Calculated properties

formula, space group, case, lab value, method, computed bandgap energy [eV]
In3AuAl3Ge2, P-62m, -, -, rev-vdW-DF2, 0.00
CaSiF6, "R-3, rhombohedral", -, -, HSE06, 9.78
TiNiB, P-3m1, on the lattice of TiAuB, -, PBEsol, 0.00
potassium tantalum oxide (KTaO3), "Pm-3m, cubic", "+1% biaxial strain in the (110) plane, other dimensions held", "unstrained KTaO3 (perovskite, Pm-3m): band gap 3.5 eV (approximate)", SCAN, 2.51
LaY3Ge2Mo2O16, C2, -, -, HSE06, 3.71
Co2NiPd3 intermetallic, "P3m1, trigonal", -, -, TPSS, 0.00
A15 Fe, "Pm-3n, cubic", -, "Fe (Im-3m): band gap 0 eV (a metal, no gap)", HSE06, 0.00
Nb4HfSe7Te3, "P3m1, trigonal", -, -, LDA, 0.00
SrCuO2, Cmcm, +1% uniaxial strain along [010], "SrCuO2 (Cmcm): optical gap 1.42 eV (roughly, for light polarised along the Cu–O chains, at 300 K, by optical absorption and photoreflectance, on a single crystal)", LDA, 0.00
TiO2, P3121, -, TiO2 (phase not stated): band gap 3.05 eV (at T above 800 K), GW (G0W0 from PBE), 5.69
ScCdGa intermetallic, "P-6m2, hexagonal", on the lattice of ScAgGa, -, HSE06, 0.00
alpha-GeSe, -, -, "band gap 1.1 eV (orthorhombic, indirect)", HSE06, 1.40
TaCo4Al5 intermetallic, "P4/mmm, tetragonal", -, -, PBEsol, 0.00
Mo3Co2Cu3 intermetallic, "R32, rhombohedral", on the lattice of Mo3Ir2Cu3, -, HSE06, 0.00
RbLiAg2Te2, P-3m1, -, -, B3PW91, 1.79
ordered Hf2.5Ti1.5Ta3, "Pm, monoclinic", -, -, HSE12s, 0.00
Cd5OTe4, "I-4m2, tetragonal", -, -, GW (G0W0 from r²SCAN), 1.26
Zn2HgCdMg4Se8, "Pm, monoclinic", -, -, HSE12, 2.15
CsRbAgBi intermetallic, "Ama2, orthorhombic", -, -, r2SCAN, 1.11
LiO2Br, "P42/ncm, tetragonal", +1.2% biaxial strain in the (001) plane, -, DD-RSH-CAM, 5.08
Zn2HgP6F6, C2/m, -, -, HSE06, 1.57
NiAs-type BeSe, -, at 8 GPa, BeSe (F-43m) at ambient pressure: band gap 4.2 eV, evGW0@r²SCAN, 1.02
AgAuGaBO4, I-4, -, -, MS1, 0.00
LiH2I, "P21/m, monoclinic", -, -, DSH, 7.37